{"formula": "rhombohedral Sb3AsSe3", "sg": "R3m", "case": "uniaxial [1-100] strain of +1.2%", "xc": "PBE+D3", "remark": "doubtful", "CBM effective mass [m₀]": 0.89}
{"formula": "tetragonal CaHf2Pb2", "sg": "P4/nmm", "xc": "MACE-MPA-0 (machine-learned potential)", "modulus of rigidity (Hill average) [GPa]": 14.75, "Young's modulus (Voigt–Reuss–Hill average) [GPa]": 40.90, "elastic stiffness coefficient c11 [GPa]": 61.99, "elastic stiffness coefficient c12 [GPa]": 59.31, "elastic stiffness coefficient c13 [GPa]": 49.43, "elastic stiffness coefficient c33 [GPa]": 108.9}
{"formula": "trigonal dititanium nitride", "sg": "P-3m1", "xc": "GFN1-xTB (tight binding)", "lowest zone-center optical phonon frequency (negative if imaginary) [cm⁻¹]": 173.7}
{"formula": "orthorhombic InGa2N2Sb", "sg": "Imm2", "case": "biaxially strained by -2% in the (001) plane", "xc": "DFT (PBEsol)", "density of states within about 0.2 eV of the Fermi energy [states/eV per atom]": 0.168, "average in-plane normal stress (+ tensile, − compressive) [GPa]": -3.187}
{"formula": "tetragonal ordered Sn0.25Si0.25Ge0.5", "sg": "P-4m2", "case": "under biaxial strain of +2% in the (001) plane, other dimensions fixed", "xc": "DFT (PBE)", "average distance from each atom to its closest neighbor [Å]": 2.553, "minimum first-shell distance around Ge [Å]": 2.513, "distance from Ge to its farthest first-shell neighbor [Å]": 2.671}
{"formula": "orthorhombic CaZrSi2", "sg": "Amm2", "xc": "MACE-MPA-0 (machine-learned potential)", "lowest zone-center optical phonon frequency (negative if imaginary) [cm⁻¹]": 148.1}
{"formula": "In2AlGaSSe3", "sg": "P3m1", "case": "-0.8% uniaxial strain along [1-100]", "xc": "PBE+D3(BJ)", "average lateral strain [%]": 0.191}
{"formula": "BaZrPI", "sg": "R3m", "xc": "DFT (PBEsol)", "a [Å]": 4.068, "length of lattice vector c [Å]": 23.60, "mass density [g/cm3]": 5.692, "average distance from each atom to its closest neighbor [Å]": 2.834, "minimum first-shell distance around I [Å]": 3.120, "distance from I to its farthest first-shell neighbor [Å]": 3.120}
{"formula": "rhombohedral NaBiSe2", "sg": "R-3m", "xc": "PW91", "V/N [Å³/atom]": 27.9}
{"formula": "trigonal ordered Ge0.25Si0.75", "sg": "P3m1", "case": "P = 1.5 GPa", "xc": "r2SCAN meta-GGA", "computed minimum direct band gap [eV]": 0.967}
{"formula": "rhombohedral ordered W0.4Mo0.6", "sg": "R-3m", "case": "P = 2.5 GPa", "xc": "rSCAN", "V/N [Å³/atom]": 16.0}
{"formula": "cubic Li2PtGa", "sg": "F-43m", "case": "biaxially strained by -3% in the (110) plane", "xc": "DFT (PBEsol)", "mass density [g/cm3]": 8.857, "average distance from each atom to its closest neighbor [Å]": 2.517, "minimum first-shell distance around Pt [Å]": 2.534, "distance from Pt to its farthest first-shell neighbor [Å]": 2.608, "perpendicular strain ε⊥ along the (110) normal [%]": 2.044}
{"formula": "Al3Ga5N8", "sg": "Pmm2", "xc": "rev-vdW-DF2", "mass density [g/cm3]": 4.282, "average distance from each atom to its closest neighbor [Å]": 1.836, "a [Å]": 3.193, "lattice parameter b [Å]": 5.954, "length of lattice vector c [Å]": 11.05, "average of the 3 shortest interatomic distances from the Ga site [Å]": 1.857}
{"formula": "Ba2AlTaO6", "sg": "Fm-3m", "xc": "DFT (PBE)", "isotropic aggregate VS [km/s]": 3.719, "θD^el [K]": 521.8}
{"formula": "hexagonal Mg4PCl5", "sg": "P-62m", "xc": "DFT (PBE)", "remark": "without LO-TO splitting", "maximum zone-center phonon frequency (no LO-TO splitting) [cm⁻¹]": 368}
{"formula": "trigonal ordered Ga0.5Al0.5As", "sg": "P3m1", "xc": "PBE0@PBE", "computed Eg [eV]": 2.12}
{"formula": "trigonal ordered InP0.5Sb0.5", "sg": "P3m1", "case": "constrained to the In2AsSb lattice", "xc": "DFT (PBE)", "remark": "doubtful", "density of states within about 0.2 eV of the Fermi energy [states/eV per atom]": 0.060}
{"formula": "tetragonal Bi2Pd", "sg": "I4/mmm", "xc": "DFT (PBE)", "density of states within about 0.2 eV of the Fermi energy [states/eV per atom]": 0.425, "Fermi-surface average of vF [10⁵ m/s]": 8.633}
{"formula": "tetragonal Sr2BiNbO6", "sg": "I4/m", "xc": "DFT (PBEsol)", "a [Å]": 5.840, "length of lattice vector c [Å]": 8.547, "mass density [g/cm3]": 6.530, "average distance from each atom to its closest neighbor [Å]": 2.135}
{"formula": "hexagonal ordered AlSe0.5S0.5", "sg": "P-6m2", "case": "P = 2 GPa", "xc": "PBE+D3(BJ)", "lowest zone-center optical phonon frequency (negative if imaginary) [cm⁻¹]": 35.18, "mean clamped-ion dielectric constant": 6.904}
{"formula": "rhombohedral NaLiSbNbS6", "sg": "R3", "case": "uniaxial [0001] strain of +1.5%", "xc": "HSE06@PBE", "computed Eg [eV]": 1.36}
{"formula": "monoclinic ordered Ti0.5Zr0.5Te2", "sg": "P2/m", "xc": "rev-vdW-DF2", "V/N [Å³/atom]": 28.1}
{"formula": "monoclinic tetratantalum hafnium pentacarbide", "sg": "C2/m", "xc": "PET-OMAD-S (machine-learned potential)", "lowest zone-center optical phonon frequency (negative if imaginary) [cm⁻¹]": 93.54}
{"formula": "WTe2", "case": "sheet", "xc": "DFT-LDA", "ionization energy [eV]": 4.96}
{"formula": "rhombohedral InAlNSb", "sg": "R3m", "xc": "r2SCAN meta-GGA", "remark": "without LO-TO splitting", "maximum zone-center phonon frequency (no LO-TO splitting) [cm⁻¹]": 686}
{"formula": "Li2La2Ti3O10", "sg": "I4/mmm", "xc": "DFT (PBE)", "computed Eg [eV]": 2.13, "experimental value": "band gap 3.64 eV (powder)"}
{"formula": "β-tridymite SiO2", "sg": "P63/mmc", "case": "+1.6% biaxial strain in the (10-10) plane, other dimensions held", "xc": "r2SCAN meta-GGA", "average distance from each atom to its closest neighbor [Å]": 1.619, "minimum first-shell distance around O [Å]": 1.616, "distance from O to its farthest first-shell neighbor [Å]": 1.623}
{"formula": "Sn2Cd2Se3Te", "sg": "Pmmm", "xc": "DFT (PBE)", "V/N [Å³/atom]": 27.0}
{"formula": "tin selenide", "case": "atomically thin sheet, ε_biax = +1.5% in plane", "xc": "HSEsol", "electron affinity [eV]": 3.46}
{"formula": "monoclinic ordered Sc0.5Al0.5N", "sg": "Cm", "case": "constrained to the InAlN2 lattice", "xc": "optB88-vdW", "computed minimum direct band gap [eV]": 3.286}
{"formula": "tetragonal PtPb4", "sg": "P4/nbm", "xc": "DFT (PBEsol)", "V/N [Å³/atom]": 26.5, "experimental value": "volume 26.55 Å³/atom (diffraction)"}
{"formula": "orthorhombic GeSi2O6", "sg": "C222", "case": "biaxially strained by -1.6% in the (010) plane", "xc": "HSE06@PBE", "computed Eg [eV]": 6.40}